Computed values

With r²SCAN+D3(BJ), we obtain for thortveitite-type In2Ge2O7 (space group C2/m) a formation enthalpy of -1.87 eV per atom. Calculations on CaIr2SiGe (space group I4mm, no. 107) (+2% biaxial strain in the (100) plane) with DFT (PBEsol) yield an atomic volume of 17.5 A^3/atom. Calculations on YZnAsO (space group R-3m, no. 166) with DFT (r2SCAN) (remark: doubtful) yield a conduction-band effective mass of 0.36 m0. Calculations on Lu3CuO6 (space group P-1) with SevenNet-l3i5 (machine-learned potential) yield an atomic volume of 12.4 A^3/atom. Calculations on Au2Al (space group Cmc21, no. 36) with DFT (PBEsol) (remark: without LO-TO splitting) yield a maximum zone-center phonon frequency (no LO-TO splitting) of 271 cm-1. With DFT (PBEsol), we obtain for KInTe2 (space group I-4m2, no. 119) an atomic volume of 35.5 A^3/atom. Experiment gives KInTe2 (I4/mcm) a volume of 33.78 Å³/atom (296 K, diffraction). With DFT (PBEsol), we obtain for LiIrSe2 (space group R-3m) an atomic volume of 18.2 A^3/atom. With AM05, we obtain for HgMg3O4 (space group P-4m2, no. 115) a conduction-band effective mass of 0.28 m0. Calculations on Ca2STe (space group R3m) with DFT (r2SCAN) yield a formation enthalpy of -1.84 eV per atom. With DFT (r2SCAN), we obtain for Ca2Nb2O7 (calcium pyroniobate) (space group C2/m, no. 12) a unit-cell edge length a of 6.792 Å, a lattice parameter b of 9.643 Å, a unit-cell edge length c of 5.472 Å, a density of 3.569 g cm⁻³, a nearest-neighbor distance averaged over all atoms of 1.936 Å and a lattice angle β of the conventional cell of 101.0 degrees. Experimentally, Ca2Nb2O7 (phase not stated) has a density of 4.39 g/cm³. Calculations on Cd4Zn4S5Se3 (space group P3m1, no. 156) with DFT (r2SCAN) yield a calculated energy gap of 1.10 eV. Calculations on CdAl4As4Se (space group R3m, no. 160) with hybrid DFT (HSE06) yield a calculated minimum direct band gap of 2.391 eV. With HSE06+D3(BJ), we obtain for SiTe2 (silicon ditelluride) (space group Ibam, no. 72) (-0.75% biaxial strain in the (001) plane) a calculated energy gap of 0.17 eV. Calculations on BaSr7Si16 (space group Pm) with DFT (PBEsol) yield a formation enthalpy of -0.36 eV per atom. With r²SCAN+D3(BJ), we obtain for InSbS4 (space group P2/m, no. 10) a reciprocal of the direction-averaged inverse hole effective mass of 0.772 m0. Calculations on Mg4NiRh (space group Cmmm, no. 65) (-1% biaxial strain in the (010) plane) with PET-OMat-S (machine-learned potential) yield an atomic volume of 16.8 A^3/atom. Calculations on In7P2As4Sb (space group R3m, no. 160) with hybrid DFT (HSE06) yield a formation enthalpy of -0.31 eV per atom. Calculations on AlInGa2N2As2 (space group Pm) with PET-OMat-S (machine-learned potential) yield a formation enthalpy of -0.27 eV per atom. Calculations on MgMoNi2C (space group P4/mmm, no. 123) with DFT (r2SCAN) yield an elastic modulus C13 of 80.67 GPa, an elastic modulus C33 of 511.3 GPa, an elastic modulus C44 of 66.25 GPa, a maximum atom-resolved spin moment of 0.508 Bohr magnetons, a ν_VRH of 0.295 and a polycrystalline longitudinal sound velocity of 6.734 km/s. With DFT (PBEsol), we obtain for Ba2BiSbO2Te3 (space group Cm, no. 8) a formation enthalpy of -1.41 eV per atom. With DFT (PBEsol), we obtain for K2TlTaSe4 (space group I-42m, no. 121) (-1.2% biaxial strain in the (001) plane) an atomic volume of 30.1 A^3/atom. With HSE12, we obtain for WV2C3 (space group Cm) an atomic volume of 9.5 A^3/atom. With DFT (PBEsol), we obtain for RhCu (space group P4mm, no. 99) a resistivity–mean free path product in the basal plane of 6.567 10⁻¹⁶ Ω m², a c-axis resistivity–mean free path product of 11.26 10⁻¹⁶ Ω m², a ν_VRH of 0.330, a polycrystalline longitudinal sound velocity of 5.474 km/s, a polycrystalline transverse sound velocity of 2.757 km/s and an elastic-constant Debye temperature T_D of 396.0 K. Calculations on ScZrRuCo (space group P4mm, no. 99) (+1.2% biaxial strain in the (100) plane) with DFT (PBEsol) yield an atomic volume of 16.1 A^3/atom. With AM05, we obtain for PbSi3C3Sn (space group Pm) (+2% biaxial strain in the (001) plane) an atomic volume of 16.1 A^3/atom. With r²SCAN+rVV10, we obtain for NiAs-type titanium(II) sulfide a D(E) averaged from about 0.2 eV below to about 0.2 eV above E_F of 0.601 states/eV per atom and a mean Fermi velocity ⟨v_F⟩ of 2.759 10⁵ m/s. Calculations on NbVW (space group P4/nmm, no. 129) with DFT (r2SCAN) yield a c-axis resistivity–mean free path product of 12.82 10⁻¹⁶ Ω m². With OFR2, we obtain for GaAlIn2SbAs3 (space group Pmm2, no. 25) a conduction-band effective mass of 0.04 m0. Calculations on SnGe3 (space group R3m, no. 160) with vdW-DF2 yield an atomic volume of 29.9 A^3/atom. Calculations on VRhZn (space group P4/nmm) (-2% biaxial strain in the (001) plane) with hybrid DFT (HSE06) yield an energy relative to the unstrained structure of 10.95 meV atom⁻¹ and an avg. in-plane stress (+ = tension) of -6.562 GPa. With DFT (r2SCAN), we obtain for In4P2BiSb (space group P3m1) a formation enthalpy of -0.18 eV per atom. With DFT (r2SCAN), we obtain for Ba2BiSbO6 (space group C2/m) (+2% uniaxial strain along [100]) (remark: without LO-TO splitting) a maximum zone-center phonon frequency (no LO-TO splitting) of 678 cm-1.